{"formula": "CGe13Si2", "sg": "P3m1", "xc": "PET-OMAD-S (machine-learned potential)", "VRH shear modulus G [GPa]": 42.39, "Hill-averaged Young's modulus [GPa]": 106.5, "C11 [GPa]": 129.9, "C12 [GPa]": 47.63, "C13 [GPa]": 35.78, "C33 [GPa]": 158.0}
{"formula": "ZrRhGa", "sg": "P-62m, hexagonal", "xc": "HISS", "theoretical VBM–CBM gap [eV]": 0.00}
{"formula": "CuSn2O3", "sg": "P4mm, tetragonal", "case": "+1.5% uniaxial deformation along [110]", "xc": "r2SCAN+D3(BJ)", "DOS within ~0.4 eV of E_F [states/eV per atom]": 0.253, "energy relative to the unstrained structure [meV atom⁻¹]": 1.950, "uniaxial stress σ (positive in tension) [GPa]": 2.800}
{"formula": "BaAg2Pd", "sg": "Cmcm, orthorhombic", "case": "(100) biaxial strain, ε = -1.6%", "xc": "SG4", "theoretical VBM–CBM gap [eV]": 0.00}
{"formula": "CaF2-type iron disilicide", "xc": "DFT (PBEsol)", "E_form [eV/atom]": -0.38, "measured": "FeSi2 (β-lebeauite, Cmce): formation enthalpy -19.4 kcal/mol, or -0.28 eV/atom (298 K)"}
{"formula": "Na2BaSrB2O6", "sg": "Cm, monoclinic", "case": "(100) biaxial strain, ε_∥ = +2%, ε_⊥ = 0", "xc": "HSE06+BSE", "ground-state direct-exciton binding energy [eV]": 0.782, "refractive index n at 589 nm with electron-hole interaction": 1.800}
{"formula": "UBi2O6", "sg": "P-3m1, trigonal", "xc": "HISS", "effective mass of electrons [mₑ]": 3.34}
{"formula": "MgZrPd2", "sg": "Cmmm, orthorhombic", "xc": "PET-OMAD-S (machine-learned potential)", "incompressibility [GPa]": 96}
{"formula": "NaTlIn2Cl4", "sg": "P2/m, monoclinic", "xc": "hybrid DFT (HSE06)", "remark": "doubtful", "hole effective mass m_h* harmonically averaged over directions [mₑ]": 0.333}
{"formula": "Rh5Fe", "sg": "P4/mmm, tetragonal", "xc": "WC", "magnetization M [μB/atom]": 0.00}
{"formula": "SnNS3", "sg": "R-3, rhombohedral", "xc": "r2SCAN+rVV10", "volume per atom [Å3/atom]": 20.0}
{"formula": "Na4TaNb3N8", "sg": "P-4, tetragonal", "xc": "hybrid DFT (HSE06)", "strong-absorption onset (α = 10 μm⁻¹) [eV]": 3.698, "589 nm reflectivity [%]": 18.75, "refractive index at 589 nm": 2.527, "absorption index k at 589 nm": 0.000, "refractive index at 193 nm": 2.230, "absorption index k at 193 nm": 1.153}
{"formula": "AgCu2Al", "sg": "P4/mmm, tetragonal", "xc": "DFT (LDA)", "volume per atom [Å3/atom]": 13.0}
{"formula": "Zr2C (dizirconium carbide)", "sg": "P-3m1, trigonal", "case": "at the lattice parameters of Ti2C", "xc": "hybrid DFT (HSE06)", "DOS within ~0.2 eV of E_F [states/eV per atom]": 0.476, "average Fermi velocity [10⁵ m/s]": 4.100}
{"formula": "CoPt6In", "sg": "P4/mmm, tetragonal", "case": "(001) biaxial strain, ε = +0.5%", "xc": "DFT (PBEsol)", "remark": "not the ground state", "energy relative to the unstrained structure [meV atom⁻¹]": 0.683, "average in-plane stress (σ_xx + σ_yy)/2 (tensile > 0) [GPa]": 1.271}
{"formula": "MnNi2InN", "sg": "P4/mmm, tetragonal", "xc": "vdW-DF2", "DOS within ~0.2 eV of E_F [states/eV per atom]": 0.701, "spin polarisation in the vicinity of the Fermi level [%]": -9.12, "highest spin magnetic moment among all atomic sites [Bohr magnetons]": 2.420}
{"formula": "YC2", "sg": "C2/c", "xc": "DFT (PBEsol)", "Debye temperature from elastic constants [K]": 451.3}
{"formula": "ScTe (scandium monotelluride)", "sg": "P63/mmc, hexagonal", "case": "(10-10) biaxial strain, ε = +1.5%", "xc": "DFT (r2SCAN)", "volume per atom [Å3/atom]": 25.8, "measured": "unstrained ScTe (P63/mmc): volume 24.71 Å³/atom (293 K, diffraction)"}
{"formula": "Lu4ScTl5", "sg": "P4/mmm, tetragonal", "xc": "PET-OMat-S (machine-learned potential)", "remark": "doubtful: it relaxed to a cell whose proportions differ from the given one's by over 8%", "C11 [GPa]": 60.07, "C12 [GPa]": 51.26, "C13 [GPa]": 57.38, "C33 [GPa]": 59.38, "C44 [GPa]": 28.34}
{"formula": "KGaSnS4", "sg": "I-4, tetragonal", "xc": "DFT (PBEsol)", "theoretical min. direct gap [eV]": 2.441, "measured": "KGaSnS4 (cubic, Pa-3): band gap 2.1 eV"}
{"formula": "Ba3Hf2S7", "sg": "I4/mmm", "case": "+1.2% shear strain between [110] and [001]", "xc": "B3LYP", "theoretical min. direct gap [eV]": 2.225}
{"formula": "Cu2SnTe3", "sg": "Imm2", "case": "at 2 GPa", "xc": "DFT (r2SCAN)", "volume per atom [Å3/atom]": 27.7}
{"formula": "Ba2MgS3", "sg": "P-3m1, trigonal", "xc": "DD-r2SCANH", "theoretical min. direct gap [eV]": 3.939}
{"formula": "Ru3Co4Sn2", "sg": "P-3m1", "case": "on the lattice of Fe3Co4Sn2", "xc": "DFT (PBEsol)", "DOS within ~0.2 eV of E_F [states/eV per atom]": 1.196, "spin polarisation in the vicinity of the Fermi level [%]": -16.12, "highest spin magnetic moment among all atomic sites [Bohr magnetons]": 1.092}